Mn2VGa (Fm-3m): theory against experiment

### Volume
| source | value | notes |
|---|---|---|
| DFT-PBE | 12.29 Å³/atom | calculated |
| PET-OMat-S (machine-learned potential) | 12.38 Å³/atom | calculated |
| SevenNet-0 (machine-learned potential) | 12.35 Å³/atom | calculated |
| DFT-r2SCAN | 13.85 Å³/atom | calculated |
| lab | 14.15 Å³/atom | diffraction |

### Net moment
| source | value | notes |
|---|---|---|
| DFT-PBEsol | 0.485 μB/atom | calculated |
| DFT-r2SCAN | 1.11 μB/atom | calculated |
| DFT-PBE | 0.492 μB/atom | calculated |
| lab | 0.47 μB | saturation moment per atom, L21, at 4.2 or 5 K |
| lab | 0.45 μB | saturation moment per atom, polycrystal, 5 K, SQUID VSM magnetisation |